First-principles data

Q: What does DFT (PBEsol) give for RhPt [R-3m] ((0001) biaxial strain, ε = +1.6%)?
A: The unit-cell parameter a is 2.772 Å, the c lattice constant is 13.11 Å, the mass density is 17.02 g cm⁻³, the mean nearest-neighbour distance is 2.708 Å, the distance from rhodium to the closest atom in its first coordination shell is 2.708 Å and the longest center-to-vertex distance in the Rh coordination polyhedron is 2.772 Å.

Task: estimate the PBE+U result for Mn2TiV2O8 [P21/c].
Answer: unit-cell parameter a 6.747 Å, length of lattice vector b 8.577 Å, c lattice constant 6.000 Å and cell angle beta (conventional cell) 114.6 degrees

Q: What does DFT (PBE) give for a 2D sheet of SnPtSe4?
A: The unit-cell parameter a is 3.813 Å, the length of lattice vector b is 6.588 Å, the mean nearest-neighbour distance is 2.571 Å, the thickness excluding van der Waals radii is 3.020 Å, the distance from selenium to the closest atom in its first coordination shell is 2.540 Å and the longest center-to-vertex distance in the Se coordination polyhedron is 2.735 Å.

Task: estimate the DFT (PBE) result for C [Ia-3] (pressurized to 2.5 GPa).
Answer: unit-cell parameter a 4.469 Å, mass density 3.576 g cm⁻³, mean nearest-neighbour distance 1.455 Å and average nearest-neighbor distance at the 4-coordinate C site 1.585 Å
As measured, C (phase not stated) at ambient pressure has a density of 3.5 g/cm³ (293 K, higher of two allotrope values).

Task: estimate the DFT (PBE) result for MgZr2TiBi2 [Immm] ((001) biaxial strain, ε = +1%).
Answer: unit-cell parameter a 4.211 Å, length of lattice vector b 4.491 Å, c lattice constant 14.82 Å, mass density 7.967 g cm⁻³, mean nearest-neighbour distance 3.003 Å and distance from titanium to the closest atom in its first coordination shell 3.078 Å

Task: estimate the DFT (PBEsol) result for Si6Ge5Sn [P3m1] (+2% [0001] uniaxial strain).
Answer: unit-cell parameter a 3.955 Å, c lattice constant 19.94 Å, mass density 3.997 g cm⁻³, mean nearest-neighbour distance 2.429 Å, distance from germanium to the closest atom in its first coordination shell 2.425 Å and longest center-to-vertex distance in the Ge coordination polyhedron 2.553 Å

Q: What does r2SCAN meta-GGA give for HfTa2Ge6 [C222] ((100) biaxial strain, ε = -1%)?
A: The unit-cell parameter a is 5.034 Å, the length of lattice vector b is 8.554 Å, the c lattice constant is 6.764 Å, the mass density is 11.13 g cm⁻³, the mean nearest-neighbour distance is 2.655 Å and the distance from hafnium to the closest atom in its first coordination shell is 2.707 Å.

Task: estimate the DFT (PBE) result for HfMoN2 [P-6] (+2% [0001] uniaxial strain).
Answer: unit-cell parameter a 5.252 Å, c lattice constant 5.977 Å, mass density 10.55 g cm⁻³, mean nearest-neighbour distance 2.072 Å, distance from molybdenum to the closest atom in its first coordination shell 1.998 Å and longest center-to-vertex distance in the Mo coordination polyhedron 2.199 Å

Q: What does DFT (PBE) give for SiGe2N4 [P21/m]?
A: The unit-cell parameter a is 7.938 Å, the length of lattice vector b is 3.045 Å, the c lattice constant is 7.970 Å, the mass density is 4.547 g cm⁻³, the mean nearest-neighbour distance is 1.788 Å and the cell angle beta (conventional cell) is 119.6 degrees.

Q: What does r2SCAN+D3(BJ) give for BiGaSe2Te [P3m1] (pressurized to 0.5 GPa)?
A: The unit-cell parameter a is 4.007 Å, the c lattice constant is 28.75 Å, the mass density is 7.030 g cm⁻³, the mean nearest-neighbour distance is 2.795 Å, the distance from gallium to the closest atom in its first coordination shell is 2.580 Å and the longest center-to-vertex distance in the Ga coordination polyhedron is 2.888 Å.

Q: What does rev-vdW-DF2 give for MoReSe4 [P-6m2]?
A: The unit-cell parameter a is 3.299 Å, the c lattice constant is 12.88 Å, the mass density is 8.184 g cm⁻³ and the mean nearest-neighbour distance is 2.537 Å.

Q: What does DFT (PBE) give for Ti4Fe2In5 [P2/m]?
A: The unit-cell parameter a is 7.418 Å, the length of lattice vector b is 3.039 Å, the c lattice constant is 8.969 Å and the cell angle beta (conventional cell) is 95.20 degrees.

Q: What does DFT (PBEsol) give for ScInSi2O7 [C2] ((001) biaxial strain, ε = -1%)?
A: The unit-cell parameter a is 6.505 Å, the length of lattice vector b is 8.496 Å, the c lattice constant is 4.761 Å, the mass density is 4.236 g cm⁻³, the mean nearest-neighbour distance is 1.717 Å and the distance from scandium to the closest atom in its first coordination shell is 2.072 Å.

Q: What does DFT-LDA give for Mg2Co3Ni3C2 [P-4m2]?
A: The unit-cell parameter a is 3.709 Å, the c lattice constant is 7.449 Å, the mass density is 6.895 g cm⁻³, the mean nearest-neighbour distance is 2.007 Å, the distance from nickel to the closest atom in its first coordination shell is 1.855 Å and the longest center-to-vertex distance in the Ni coordination polyhedron is 1.864 Å.

Task: estimate the DFT (PBE) result for Ba2Ti2Fe2As4O [I4/mmm] (remark: doubtful).
Answer: unit-cell parameter a 4.034 Å, c lattice constant 27.00 Å, mass density 6.030 g cm⁻³, mean nearest-neighbour distance 2.505 Å, distance from oxygen to the closest atom in its first coordination shell 2.017 Å and longest center-to-vertex distance in the O coordination polyhedron 2.017 Å
Measurements on Ba2Ti2Fe2As4O (I4/mmm) find a = 4.028, c = 27.344 Å (298 K, diffraction).

Q: What does r2SCAN meta-GGA give for high tridymite (SiO2)?
A: The unit-cell parameter a is 5.236 Å, the c lattice constant is 8.541 Å, the mass density is 1.968 g cm⁻³, the mean nearest-neighbour distance is 1.603 Å, the distance from oxygen to the closest atom in its first coordination shell is 1.602 Å and the longest center-to-vertex distance in the O coordination polyhedron is 1.603 Å.
In experiments on SiO2 (P63/mmc), a = 5.01, c = 8.18 Å (α-tridymite, hexagonal cell) and the density is 2.2 g/cm³ (high tridymite, high-temperature form).

Q: What does DFT (PBEsol) give for In4PSb3 [Pmm2]?
A: The unit-cell parameter a is 4.502 Å, the length of lattice vector b is 9.026 Å, the c lattice constant is 6.328 Å, the mass density is 5.525 g cm⁻³, the mean nearest-neighbour distance is 2.690 Å and the distance from antimony to the closest atom in its first coordination shell is 2.792 Å.

Q: What does DFT (PBE) give for CuSn4 [Ccce] (-3% biaxial strain in the (010) plane)?
A: The unit-cell parameter a is 6.217 Å, the length of lattice vector b is 12.39 Å, the c lattice constant is 6.204 Å, the mass density is 7.481 g cm⁻³, the mean nearest-neighbour distance is 2.782 Å and the distance from tin to the closest atom in its first coordination shell is 2.782 Å.

Q: What does PBE+U give for RbKNiF5 [Cmcm]?
A: The unit-cell parameter a is 5.910 Å, the length of lattice vector b is 14.38 Å and the c lattice constant is 6.594 Å.

Task: estimate the rVV10 result for ScGe2GaTe5 [P3m1] ((0001) biaxial strain, ε = -1%).
Answer: unit-cell parameter a 4.135 Å, c lattice constant 17.82 Å, mass density 5.652 g cm⁻³, mean nearest-neighbour distance 2.856 Å, distance from scandium to the closest atom in its first coordination shell 2.913 Å and longest center-to-vertex distance in the Sc coordination polyhedron 2.972 Å

Task: estimate the DFT-LDA result for WTiV2O8 [Cmmm].
Answer: unit-cell parameter a 6.472 Å, length of lattice vector b 6.527 Å, c lattice constant 5.701 Å, mass density 6.366 g cm⁻³ and mean nearest-neighbour distance 1.915 Å

Q: What does r2SCAN meta-GGA give for Ni2Ge [P63/mmc] (pressurized to 10 GPa)?
A: The unit-cell parameter a is 3.928 Å, the c lattice constant is 4.940 Å, the mass density is 9.562 g cm⁻³ and the mean nearest-neighbour distance is 2.335 Å.
Measurements on Ni2Ge (NiAs type, P63/mmc) at ambient pressure find a = 3.95, c = 5.04 Å (composition may deviate from nominal).

Q: What does DFT (PBE) give for LiCoF4 [P21/c] (+1% [010] uniaxial strain)?
A: The unit-cell parameter a is 5.499 Å, the length of lattice vector b is 4.783 Å, the c lattice constant is 5.627 Å, the mass density is 3.503 g cm⁻³, the mean nearest-neighbour distance is 1.925 Å and the distance from fluorine to the closest atom in its first coordination shell is 1.839 Å.
When LiCoF4 (P21/c) is measured, a = 5.435, b = 4.653, c = 5.539 Å (170 K, neutron powder diffraction, on the paper's own axes).

Q: What does PBE+D3(BJ) give for InGa3Se3S [P3m1] ((0001) biaxial strain, ε = -0.8%)?
A: The unit-cell parameter a is 3.755 Å, the mass density is 5.052 g cm⁻³, the mean nearest-neighbour distance is 2.482 Å, the distance from selenium to the closest atom in its first coordination shell is 2.468 Å, the longest center-to-vertex distance in the Se coordination polyhedron is 2.604 Å and the strain component in the direction normal to (0001) is 0.424 %.